Computed values

We ran WC on ordered Hg0.2Zn0.8S0.6Se0.4 [Cm, monoclinic] (biaxially strained by -1% in the (0001) plane) and found that its strain energy is 1.504 meV per atom and its mean in-plane normal stress in the tension-positive convention is -1.202 GPa.
When the titanium vanadium oxide TiV3O8 [Immm, orthorhombic] is calculated with DFT (PBE), the lattice constant a is 5.747 Å, the lattice parameter b is 6.486 Å, the c lattice constant is 6.523 Å, the density is 4.489 g/cm^3 and the mean distance to the closest neighbouring atom is 1.923 Å.
We ran DFT (PBEsol) on ordered Si0.5Ge0.5 [Imm2, orthorhombic] (biaxially strained by -0.75% in the (100) plane) and found that its lowest zone-centre optic mode frequency (negative when imaginary) is 94.88 cm^-1.
When Al12P6BiSb4As [Cm, monoclinic] is calculated with DFT (PBEsol), the density is 3.653 g/cm^3, the mean distance to the closest neighbouring atom is 2.441 Å, the lattice constant a is 13.63 Å, the lattice parameter b is 12.26 Å, the c lattice constant is 7.075 Å and the conventional unit cell angle β is 99.98 deg.
We ran r2SCAN meta-GGA on the Ag-Cu-Sn compound Ag3Cu3Sn2 [Pm, monoclinic] (+2.4% biaxial strain in (001), no Poisson relaxation) and found that its DOS within ~0.2 eV of EF is 0.237 states/eV per atom, its strain energy is 11.75 meV per atom and its mean in-plane normal stress in the tension-positive convention is 4.623 GPa.
When the Mo-Ru-Ni compound Mo3Ru6Ni [P3m1, trigonal] is calculated with PET-OMat-S (machine-learned potential), the atomic volume is 14.2 A^3/atom.
When ordered Ga0.5Al0.5P0.5Sb0.5 [Pmm2, orthorhombic] (biaxially strained by -2% in the (010) plane) is calculated with DFT (PBEsol), the lowest zone-centre optic mode frequency (negative when imaginary) is 65.87 cm^-1.
When the tin platinum selenide Sn2PtSe6 [P-3m1, trigonal] (under 3 GPa) is calculated with PBE+D3(BJ), the theoretical band gap Eg is 0.00 eV.
In experiments on NiNb2O6 (columbite, orthorhombic, Pbcn), the highest zone-centre phonon is 882 cm⁻¹ (powder, 300 K, micro-Raman). When NiNb2O6 [P-1] is calculated with PET-OMat-S (machine-learned potential) (remark: without LO-TO splitting), the highest Γ-point phonon frequency is 938 cm^-1.
We ran PET-MAD-S 1.6 (machine-learned potential) on ordered VSe0.5S0.5 [Imm2, orthorhombic] and found that its atomic volume is 14.4 A^3/atom.
We ran DFT (PBEsol) on NaPSeTe [R3m, rhombohedral] (remark: doubtful) and found that its hole effective mass (harmonic mean over directions) is 0.718 m_0.
When TaSTe [F-43m, cubic] is calculated with HSE06 hybrid DFT, the theoretical band gap Eg is 0.00 eV.